Compound, Symmetry, Case, Theory, Volume per atom [Å3/atom], measured
InBO2, "P63/m, #176", -, r²SCAN, 22, -
strontium thiocyanate, "C2/m, #12", -, r²SCAN, 20, Sr(SCN)2 (C2/c): volume = 19.12 Å³/atom (diffraction)
LiNbMoO6, "Pc, #7", -, r²SCAN, 11, -
SrTh2N2F4, "I4/mmm, #139", -, r²SCAN, 16, -
wurtzite aluminium antimonide, -, -, HSE06, 29, AlSb (F-43m): volume = 28.86 Å³/atom (diffraction)
CsZrO2F, "P4/mmm, #123", -, r²SCAN, 16, -
Li5MgOF5, "C2/m, #12", without spin polarization, r²SCAN+U, 8, -
PrHoO2Te, "I4mm, #107", -, r²SCAN, 20, -